FeCr2As12 in P21/c
functional: GGA-PBE
a: 5.081 Å
unit-cell edge length b: 15.15 Å
cell length c: 7.747 Å
interaxial angle β in the conventional cell: 101.6 °

polar orthorhombic ZrO2, +1% biaxial strain in the (001) plane
functional: r²SCAN
a: 5.338 Å
unit-cell edge length b: 5.126 Å
cell length c: 5.071 Å
theoretical density: 5.898 g/cm3
mean NN distance: 2.077 Å
minimum distance from O to its nearest neighbors: 2.049 Å
expt.: ZrO2 (Pca21): a = 5.26, b = 5.068, c = 5.077 Å (diffraction, on the paper's own axes); unstrained ZrO2 (phase not stated): density = 5.9 g/cm³ (ceramic, printed as specific gravity)